Simulation summary

PET-OMat-S (machine-learned potential) run on Ti2WAl5 (Pmm2), +1% biaxial strain parallel to (001) finished: mean atomic volume = 15.9 Å3/atom
SevenNet-0 (machine-learned potential) run on Hf2Si2PI (P4mm), uniaxially strained by -2% along [001] (remark: doubtful: it relaxed to a cell whose proportions differ from the given one's by over 8%) finished: E(ε) − E(0) = 0.713 meV atom⁻¹, tension-positive uniaxial stress = -0.588 GPa
DFT-PBE run on Ca2CdGe (Fmmm), uniaxially strained by -1% along [001] finished: mean atomic volume = 25.7 Å3/atom
optB88-vdW run on ordered WS0.5Se1.5 (P3m1) finished: mean atomic volume = 20.7 Å3/atom
vdW-DF-cx run on ordered Zr0.5Ti0.5Si (Pmc21) finished: calculated bandgap = 0.00 eV
DFT-r2SCAN run on ordered Hg0.5Mg0.5Se (P3m1), P3m1 ordered phase, 25% dissimilar pairs finished: E − E(P63mc ordering) = -3.762 meV atom⁻¹
HSE06@PBE run on ZrS2, sheet finished: calculated bandgap = 2.19 eV
DFT-PBEsol run on zincblende zinc(II) selenide finished: mean atomic volume = 22.4 Å3/atom [measured: volume 22.76 Å³/atom (diffraction)]
DFT-PBE run on NaCl-type gallium(III) arsenide finished: ΔEf = -0.04 eV/atom [measured: GaAs (F-43m): formation enthalpy -71 kJ/mol (298 K)]
rev-vdW-DF2 run on CdI2-type platinum diselenide, +1.5% biaxial strain parallel to (0001) finished: near-Fermi-level density of states (DOS, window half-width ≈ 0.2 eV) = 0.254 states/eV per atom, mean carrier speed at the Fermi energy = 4.544 10⁵ m/s, E(ε) − E(0) = 5.002 meV atom⁻¹, average in-plane stress (σxx + σyy)/2 (tensile > 0) = 2.599 GPa
PBE+D3(BJ) run on InSbSe3 (R3m) finished: crystal density = 6.117 g/cm^3, average nearest-neighbor distance ⟨dNN⟩ = 2.769 Å, lattice parameter a = 4.011 Å, unit cell dimension c = 27.68 Å, avg. NN distance at the In site (6 neighbors) = 2.799 Å [measured: InSbSe3 (α, orthorhombic): density 6.16 g/cm³]
GLLB-SC run on cesium sodium yttrium chloride (Cs2NaYCl6) (Fm-3m) finished: electron effective mass m* = 1.39 m_0